{"compound": "Tl3TaS2", "space_group": "R3m", "method": "r2SCAN+rVV10", "E_form [eV atom⁻¹]": -0.65}
{"compound": "orthorhombic Sn2SeS", "space_group": "Pmc21", "system": "temperature: 900, bands: hse06, carriers: holes, doping: 19", "method": "phonons at Γ and the response to a field (r2SCAN+rVV10)", "ε_static as supplied to AMSET": 30.0, "effective energy of the polar optical phonons [meV]": 25}
{"compound": "orthorhombic NiP", "space_group": "Pbca", "method": "r2SCAN", "bulk resistivity at room temperature [micro-ohm cm]": 41.9}
{"compound": "triclinic KBaSr2Bi4O12", "space_group": "P1", "method": "r2SCAN", "reflectance difference between polarizations at 633 nm [points]": 2, "redness minus yellowness (a* − b*)": 5.0}
{"compound": "Pb3ZnO4", "space_group": "P213", "method": "r2SCAN with independent particles and HSE06's gap, at long wavelengths", "independent-particle birefringence Δn in the long-wavelength limit": 0.000, "n(0) (IPA)": 2.14}
{"compound": "monoclinic ZnBe2Se3", "space_group": "Cc", "method": "a fit to the RPA's screening (on r2SCAN's bands)", "inverse screening radius [Å⁻¹]": 1.26}
{"compound": "Cs2SnH6", "space_group": "Fm-3m", "method": "r2SCAN", "magnetic moment [μB/atom]": 0.00}
{"compound": "trigonal CaMg2Sb2", "space_group": "P-3m1", "system": "temperature: 300, grain: 50", "method": "r2SCAN", "κ_L,c(300 K) from DFT (r2SCAN) + phonon BTE [W/(m K)]": 4.93, "bulk-normalised phonon thermal conductivity κ_ph/κ_ph,bulk at grain size d = 50 nm and T = 300 K (r2SCAN) [%]": 51, "measured": "thermal conductivity = 4.55 W/(m K) (polycrystal, 295 K, laser flash)"}
{"compound": "tetragonal NbV3P4O20", "space_group": "I4", "system": "temperature: 300", "method": "Boltzmann equation in PET-MAD, on a structure that the potential relaxed and DFT didn't", "coherence fraction κ_C/κ_L at 300 K (MLIP, BTE) [%]": 7.33, "MLIP-BTE ratio of four-phonon to total scattering for heat-conducting modes at T = 300 K [%]": 7.4, "phonon mean free path at 50% cumulative lattice thermal conductivity at 300 K (BTE, machine-learning potential) [nm]": 47.6, "lattice thermal conductivity along the a axis at 300 K from the Boltzmann transport equation with a machine learning interatomic potential [W/(m K)]": 8.86, "b-axis lattice thermal conductivity at 300 K (machine-learned interatomic potential, phonon BTE) [W/(m K)]": 8.86, "c-axis lattice thermal conductivity at 300 K from the Boltzmann transport equation with a machine-learned potential [W/(m K)]": 2.80}
{"compound": "Ba2Sn3O8", "space_group": "R-3m", "method": "r2SCAN", "G-modulus [GPa]": 41, "Young's modulus of elasticity [GPa]": 109}
{"compound": "Ti3Sb", "space_group": "Pm-3n", "system": "(321) surface", "method": "r2SCAN", "surface energy γ [J m⁻²]": 1.63}
{"compound": "trigonal ErSiS", "space_group": "P3m1", "method": "r2SCAN", "redness minus yellowness (a* − b*)": 22}
{"compound": "monoclinic (NO)(CO2)(BF4)", "space_group": "P21/m", "method": "r2SCAN+rVV10", "magnetic moment [μB/atom]": 0.00}
{"compound": "PaAs", "space_group": "Fm-3m", "method": "r2SCAN", "E_form [eV atom⁻¹]": -1.20}
{"compound": "Cu4CoTa3O12", "space_group": "R3", "method": "r2SCAN+U", "crystallographic density D_x [g/cm3]": 8.03}
{"compound": "orthorhombic KInSb3P", "space_group": "Pnma", "system": "temperature: 300, doping: 19", "method": "scattering in proportion to the density of states in r2SCAN with spin-orbit coupling", "thermoelectric power for 10¹⁹ electrons/cm³ at 300 K in the DOS scattering model [μV K⁻¹]": -227, "Seebeck coefficient α at n_h = 10¹⁹ cm⁻³ and T = 300 K with relaxation time τ ∝ 1/DOS [μV K⁻¹]": 140}
{"compound": "orthorhombic BaBiCuTe3", "space_group": "Pnma", "system": "temperature: 300", "method": "r2SCAN", "maximum directional lattice thermal conductivity at 300 K from the Boltzmann transport equation with r2SCAN [W/(m K)]": 1.06, "isotope-pure κ_ph at T = 300 K, averaged over directions (BTE, r2SCAN) [W/(m K)]": 0.66, "τ_4ph⁻¹/τ_tot⁻¹ for heat-carrying modes (r2SCAN-BTE, T = 300 K) [%]": 7.8, "κ-weighted median phonon MFP (r2SCAN, BTE, 300 K) [nm]": 12.1, "r2SCAN-BTE κ_l ∥ a at 300 K [W/(m K)]": 0.50, "lattice thermal conductivity along the b axis at 300 K (BTE, r2SCAN) [W/(m K)]": 1.06}
{"compound": "rhombohedral Cu4Ga3", "space_group": "R3m", "method": "r2SCAN", "crystallographic density D_x [g/cm3]": 8.00, "cohesive energy [eV atom⁻¹]": 3.50, "total density of states (TDOS) at E_F [per eV per atom]": 0.265}
{"compound": "(110)-oriented cubic MoRuGe surface", "space_group": "F-43m", "method": "r2SCAN+rVV10", "work function Φ [eV]": 4.50}
{"compound": "rhombohedral Ba2Be2ZrO6", "space_group": "R-3m", "method": "r2SCAN", "cell volume per atom [Å3/atom]": 13.5}
{"compound": "tetragonal MgZnGeO4", "space_group": "P4122", "method": "HSE06", "computed energy gap [eV]": 4.73}
{"compound": "BaMgPt2O6", "space_group": "Cmcm", "method": "r2SCAN", "magnetic moment [μB/atom]": 0.00}
{"compound": "rhombohedral ScSbTe3", "space_group": "R3m", "system": "temperature: 300, bands: hse06, carriers: holes, doping: 19", "method": "r2SCAN's bands fitted to HSE06's (with spin-orbit coupling)", "input bandgap (HSE06+SOC) [eV]": 0.52}
{"compound": "trigonal In2Se", "space_group": "P-3m1", "method": "optB86b-vdW", "cell volume per atom [Å3/atom]": 27.7}
{"compound": "orthorhombic TaW2TcS8", "space_group": "Cmcm", "method": "HSE06+D3", "computed smallest direct gap [eV]": 1.73, "computed E_g (with SOC) [eV]": 1.00, "crystallographic density D_x [g/cm3]": 7.38, "formation energy with respect to competing phases [meV atom⁻¹]": 1}
{"compound": "MnF2", "space_group": "Pa-3", "system": "temperature: 300", "method": "r2SCAN", "τ_4ph⁻¹/τ_tot⁻¹ for heat-carrying modes (r2SCAN-BTE, T = 300 K) [%]": 11.5, "κ-weighted median phonon MFP (r2SCAN, BTE, 300 K) [nm]": 4.9}
{"compound": "rhombohedral LiGaTiGeO6", "space_group": "R3", "method": "PBEsol", "bulk modulus K [GPa]": 163}
{"compound": "K2GeH2", "space_group": "P-1", "system": "(01-1) surface", "method": "r2SCAN", "surface energy γ [J m⁻²]": 0.13}
{"compound": "trigonal La9BiP6S2", "space_group": "P-3m1", "method": "r2SCAN", "cell volume per atom [Å3/atom]": 28.2}
{"compound": "monoclinic ZnSi2PN5", "space_group": "P21", "method": "r2SCAN", "bulk modulus K [GPa]": 162}
{"compound": "orthorhombic MgGa2GeN4", "space_group": "Pmn21", "system": "temperature: 300", "method": "r2SCAN+rVV10", "κ_L,c(300 K) from DFT (r2SCAN) + phonon BTE [W/(m K)]": 98.47}
{"compound": "(001)-oriented orthorhombic SeCl2 surface", "space_group": "P212121", "method": "r2SCAN+D4", "IP [eV]": 6.16}